Simulation summary

DFT (r2SCAN) run on ScTcSi in Pnma finished: average volume per atom = 16.0 Å^3/atom
DFT (r2SCAN) run on BaMg2Si2 in I4/mmm finished: average volume per atom = 23.9 Å^3/atom; vs experiment: volume 23.98 Å³/atom (diffraction)
r2SCAN+rVV10 run on half-Heusler LiCdAs finished: average volume per atom = 20.3 Å^3/atom
r2SCAN+rVV10 run on AuPb2 in P6_3mc finished: average volume per atom = 26.8 Å^3/atom; vs experiment: AuPb2 (I4/mcm): volume 25.13 Å³/atom (diffraction)
DFT (r2SCAN) run on Cs2HgF4 in I4/mmm finished: average volume per atom = 22.5 Å^3/atom
DFT (r2SCAN) run on NaVO3·H2O in P2_1 finished: average volume per atom = 12.0 Å^3/atom
DFT-LDA run on Ir6Sn5B2 in P-62m finished: average volume per atom = 16.0 Å^3/atom; vs experiment: volume 16.18 Å³/atom (diffraction)
DFT (r2SCAN) run on BaAcAl6 in Amm2 finished: average volume per atom = 25.1 Å^3/atom